First-principles data

* Al8SiO14 (Pmc21): r²SCAN shear elastic modulus 74 GPa, elastic modulus 184 GPa
* Ba3Nb2S7 (I4/mmm): r2SCAN+rVV10 shear elastic modulus 38 GPa, elastic modulus 98 GPa
* β-chromium(III) arsenate: r2SCAN+U cell volume per atom 11 Å^3/atom
* CdI2-type rhodium ditelluride: r2SCAN+rVV10 E_exf 44.1 meV/Å^2, E_exf (no vdW term) 25.78 meV/Å^2
* NaSbSe2 (R-3m): r²SCAN mass density 4.86 g/cm3, formation energy with respect to competing phases 33 meV atom⁻¹, cohesion energy 2.89 eV per atom; vs observed: NaSbSe2 (β, NaCl type, high-temperature modification, Fm-3m): density = 4.68 g/cm³ (directly measured, not X-ray density)
* Ca2BiO2(AsO4) (Cmc21): HSE06 with spin-orbit coupling where it matters, at 300 K n-type DOS effective mass md* at the HSE06 level 1.61 m0
* Sr2Pd7ZnP3 (I-4m2): r²SCAN formation energy per atom -0.8 eV per atom
* NiAs-type magnesium telluride (P63/mmc), Sb_Mg: a hydrogen-like model (on r2SCAN+rVV10's band mass) (remark: a hydrogen-like estimate) EC − ED 0.01 eV, depth of the deepest CTL from the closest band edge 0.01 eV
* ThNbC2 (R-3m): r²SCAN formation energy per atom -0.4 eV per atom
* Sr6N3Cl2F (P-3m1): HSE cell volume per atom 22 Å^3/atom
* Cu2Al2Te3S (C2): r²SCAN mass density 4.99 g/cm3, formation energy with respect to competing phases 35 meV atom⁻¹, cohesion energy 3.62 eV per atom
* Ca5Si2N6 (C2/m): r²SCAN cell volume per atom 14 Å^3/atom; vs observed: volume = 14.34 Å³/atom (293 K, diffraction)
* BiCd2O2(AsO4) (Cmc21): HSE computed energy gap 3.7 eV
* CsSnS3 (P-1): r2SCAN+rVV10 formation energy per atom -0.9 eV per atom
* K2Ag4Se3 (C2/m): r²SCAN formation energy per atom -0.6 eV per atom
* Bi2CuFeO6 (R3): HSE maximum magnetic moment on an individual atom 3.86 Bohr magnetons, volume magnetization μ0M 0.29 T, min(E_non-FM) − EFM 107 meV per magnetic atom
* Ta2V3Os (P63/mmc), (11-22) facet: r²SCAN surface energy σ 3.2 J m⁻²
* MgTeO4 (Cmcm): DD-RSH-CAM with spin-orbit coupling computed energy gap 5.8 eV
* La3Pt4Zn7 (C2/m): r²SCAN cell volume per atom 19 Å^3/atom
* Ag5GeO4 (P21/c): HSE computed Eg (direct) 1.87 eV
* Cd2SnSiP4 (I-4), Au on Cd's site: the study of a defect (r2SCAN, against HSE06's band edges) ΔEf of the defect at midgap under optimal growth conditions for its formation 0.61 eV
* zavaritskite (bismuth oxide fluoride): r²SCAN cell volume per atom 14 Å^3/atom; vs observed: volume = 14.66 Å³/atom (diffraction)
* Ni4AlGe3 (Cm): r²SCAN average energy of a set of vacancies 1.01 eV
* Cu2ZnGeSeS3 (Cm): r2SCAN+rVV10 formation energy per atom -0.5 eV per atom
* Ca2Fe7O11 (C2/m): r2SCAN, with HSE06's ε∞ highest phonon frequency at Γ with the non-analytical term correction 734 cm-1
* B1 rubidium iodide: r²SCAN bulk modulus 11 GPa; vs observed: bulk modulus = 10.6 GPa (rocksalt, 293 K)
* Sc3Co2Si3 (Cmcm): r²SCAN mass density 4.49 g/cm3, formation energy with respect to competing phases 5 meV atom⁻¹, cohesion energy 5.25 eV per atom, DOS(EF) 0.40 per eV per atom
* Zn2TeSe (R3m): QSGW computed energy gap 2.3 eV; vs observed: ZnSe0.5Te0.5 (alloy, F-43m): band gap = 2.3 eV
* delafossite CuAlO2 (R-3m): r2SCAN+rVV10 magnetization M 0.0 μB/atom
* DyNiZn (P-62m): r²SCAN mass density 9.14 g/cm3, formation energy with respect to competing phases 1 meV atom⁻¹, DOS(EF) 0.70 per eV per atom
* MgHgZn2Se4 (I-42m): DD-r2SCANH with spin-orbit coupling computed energy gap 2.2 eV
* Sc5Ge2 (C2/c), (11-1) surface: r2SCAN+rVV10 work function φ 3.4 eV